Simulation summary

TaP [I4_1md, #109] by DFT-r2SCAN => cell parameter a 3.325 Å, length of lattice vector c 11.40 Å, ρ 11.17 g/cm3, average nearest-neighbor distance 2.525 Å, average distance between Ta and its 6 nearest neighbours 2.532 Å; vs expt.: a = 3.318, c = 11.347 Å (body-centered tetragonal), density = 10.9 g/cm³ (NbAs type)
Sc4PtIn3 [P4/mmm, #123], (110) surface, 9.1 Å thick film by AM05 => electron work function 3.21 eV
WAs [I41md], (110) surface, 7.1 Å film by DFT-PBEsol => density of electronic states g(E) within roughly 0.2 eV on either side of the Fermi level 0.600 states/eV per atom
ZrTiSn [P4/nmm, #129] by DFT-r2SCAN => volume per atom 21.0 Å³/atom
BaSbO3 [R-3] by N12-SX (remark: doubtful) => directionally averaged hole effective mass (harmonic mean) 0.621 m_0
Ba2SiTe4 [Ama2, #40] by DFT-r2SCAN => ρ 4.875 g/cm3, average nearest-neighbor distance 2.777 Å, cell parameter a 11.41 Å, unit cell dimension b 11.72 Å, length of lattice vector c 8.289 Å, mean nearest-neighbour (NN) separation for tellurium 2.534 Å; vs expt.: Ba2SiTe4 (monoclinic, P21/m): density = 5.2 g/cm³ (calculated from lattice parameters, X-ray)
beta-NaFeO2-type MgSiN2, Pd replacing Si, substituted fraction x = 1/8 by DFT-r2SCAN => cell parameter a 5.353 Å, unit cell dimension b 6.491 Å, length of lattice vector c 5.021 Å, average distance from the impurity site to the 4 nearest atoms 2.018 Å, per-atom volume change ΔV/V0 3.068 %
BaSrPt2Al3 [Cm] by r2SCAN+SOC => density of electronic states g(E) within roughly 0.4 eV on either side of the Fermi level 0.446 states/eV per atom, mixing energy relative to Sr2Pt2Al3 and Ba2Pt2Al3 in the C2/m structure 14.40 meV atom⁻¹
α-La2WO6 by DFT-HSE06 => calculated lowest direct bandgap 4.413 eV
Sr2Ni3 [P-3m1, #164], (11-20) surface, 8.1 Å thick film by SG4 => density of electronic states g(E) within roughly 0.2 eV on either side of the Fermi level 1.218 states/eV per atom
Cs3AgF4 [Immm, #71], (100) surface, 10.1 Å thick film by HISS (remark: doubtful: it includes the strain energy of another functional's geometry) => surface energy γ 0.27 J/m2
AgIn4AlTe8 [P-42m, #111] by DFT-PBEsol => C13 20.90 GPa, C33 37.00 GPa, C44 18.02 GPa, Poisson's ratio (Voigt–Reuss–Hill average) 0.281
Ga2Al4AsSb5 [C2, #5], neutral vacant Al site (next to 4 Sb), 36-atom supercell by DFT-HSE06 => calculated maximum gap around the Fermi energy 0.776 eV, calculated HOMO-LUMO energy gap ΔEHL 0.000 eV
SiGe3O8 [P-4, #81] by DFT-PBEsol => volume per atom 15.8 Å³/atom
CaMgF4 [C2/c, #15], (010) surface, 10.8 Å thick film by DFT-PBEsol => E_vac − E_CBM 2.53 eV
Sc4SeTe5 [C2/m, #12], P replacing Se, substituted fraction x = 1/4 by DFT-PBEsol (remark: doubtful: it relaxed to a cell whose proportions differ from the given one's by over 8%) => density of electronic states g(E) within roughly 0.4 eV on either side of the Fermi level 0.297 states/eV per atom
Co2FeAl [Fm-3m] by TM => density of electronic states g(E) within roughly 0.4 eV on either side of the Fermi level 0.296 states/eV per atom, spin polarization near EF 42.55 %, maximum site-projected spin moment 2.748 μ_B; vs expt.: CoFe0.5Al0.5 (Pm-3m): ordered moment = 2.68 μB (film, 10 nm, for Fe, 300 K, XMCD sum rules)
galena (PbS) [Fm-3m, #225] by M08-HX => calculated maximum gap around the Fermi energy 2.999 eV, calculated HOMO-LUMO energy gap ΔEHL 2.999 eV; vs expt.: band gap = 0.41 eV (bulk)
Ni2Cu3Al3 [P-62m, #189], Zn replacing Al, substituted fraction x = 1/9 by DFT-PBEsol => density of electronic states g(E) within roughly 0.4 eV on either side of the Fermi level 0.326 states/eV per atom
LaCuPdSb2 [Cmme] by HISS => density of electronic states g(E) within roughly 0.4 eV on either side of the Fermi level 0.285 states/eV per atom
GeSi6C [R3m, #160], (11-20) surface, 9.2 Å thick film by r2SCAN+SOC => electron work function 5.05 eV
Co3Ga2Ge [Cmmm] by PBEsol+DMFT => highest long-lived on-site d-electron moment in the paramagnetic (PM) phase 0.320 μ_B, maximum instantaneous local moment of a d shell 1.374 μ_B
SnHfSe3 [P-1, #2] by r2SCAN+rVV10 => calculated HOMO-LUMO energy gap ΔEHL 0.176 eV
LaAg2Al2 [P4/nmm, #129], neutral vacant Ag site (5-fold site), pure-element reservoirs, 40-atom supercell by AM05 (remark: doubtful: it includes the strain energy of another functional's geometry) => formation energy 1.32 eV
MnMoP2 [P6_3/mmc, #194], (11-20) surface, 8.0 Å thick film by DFT-r2SCAN (remark: doubtful: the cell isn't fully relaxed) => electron work function 4.61 eV
Cu2ZnAlTe4 [I-42m, #121] by DFT (LDA) => density of electronic states g(E) within roughly 0.4 eV on either side of the Fermi level 0.452 states/eV per atom
Mg3Zr2TaZn3Sn3 [P-1, #2] by DFT-r2SCAN => incompressibility 92 GPa
SrIrCoB2 [I-4m2, #119] by DFT (LDA) (remark: doubtful: it includes the strain energy of another functional's geometry) => ΔEf -0.46 eV atom⁻¹
KAuCl2 [C2/m, #12] by PET-OMat-S (machine-learned potential) => volume per atom 40.0 Å³/atom
Cu4I3Cl [P-43m, #215], neutral vacant I site, pure-element reservoirs, 32-atom supercell by PET-OMAD-S (machine-learned potential) => formation energy 1.91 eV
La2AuGe [P4/mmm, #123], (110) surface, 7.7 Å thick film by DFT-PBEsol => electron work function 3.42 eV
VFe2S4 [Pm, #6] by DFT-PBEsol => volume per atom 15.0 Å³/atom